First-principles data

BEEF-vdW gives Cu3Au-type VIr3 (at a pressure of 9 GPa) a volume of 13.8 Å³ per atom. Measurements on VIr3 (Pm-3m) at ambient pressure find a volume of 13.83 Å³/atom (diffraction).
r2SCAN+D4 predicts that KHF2 (R-3m, No. 166) has a volume of 16.9 Å³ per atom. When KHF2 (I4/mcm) is measured, the volume is 13.68 Å³/atom (diffraction).